Calculated properties

compound & space group & experiment & method & V/N [Å^3/atom] \\
\hline
Ba2NiWO6 & Fm-3m & volume = 13.12 Å³/atom (diffraction) & vdW-DF2 & 14.3 \\
holmium cobaltite & No. 62 & volume = 10.27 Å³/atom (diffraction) & DFT-PBE & 10.4 \\
1T-zirconium diselenide & - & - & DFT-PBEsol & 24.7 \\
TlAgTe2 & I-4m2 & volume = 29.23 Å³/atom (diffraction) & r2SCAN+D3 & 29.1 \\
Mo$_{5}$Ge$_{3}$ & No. 193 & - & r2SCAN+rVV10 & 15.1 \\
SnCs$_{2}$P$_{2}$Se$_{6}$ & No. 14 & volume = 32.97 Å³/atom (293 K, diffraction) & DFT (LDA) & 30.3 \\
cobalt monoboride & No. 62 & volume = 7.86 Å³/atom (diffraction) & DFT-PBEsol & 7.5 \\
zinc diarsenide & No. 14 & volume = 23.29 Å³/atom (diffraction) & hybrid DFT (HSE06) & 23.6 \\
Pt$_{3}$Ta & No. 11 & volume = 15.35 Å³/atom (diffraction) & vdW-DF-cx & 15.4 \\
Sn$_{3}$HgCs$_{2}$S$_{8}$ & No. 19 & volume = 30.25 Å³/atom (293 K, diffraction) & HSE06+D3 & 29.0 \\
gadolinium dicarbide & No. 139 & - & PBE+D3 & 14.1 \\
Mo$_{2}$Zr Laves phase & - & volume = 17.92 Å³/atom (diffraction) & r2SCANh & 18.1 \\
γ-nickel orthosilicate & - & volume = 9.30 Å³/atom (293 K, diffraction) & r2SCAN+rVV10 & 9.2 \\
Th$_{2}$Cu$_{3}$K$_{3}$S$_{7}$ & No. 63 & Th2Cu3K3S7 (Pbcn): volume = 23.32 Å³/atom (273 K, diffraction) & DFT-PBEsol & 22.8 \\
α-lanthanum & - & volume = 37.42 Å³/atom (diffraction) & DFT (r2SCAN) & 37.3 \\
Zn2P2S6 & C2/m & - & optB88-vdW & 20.2 \\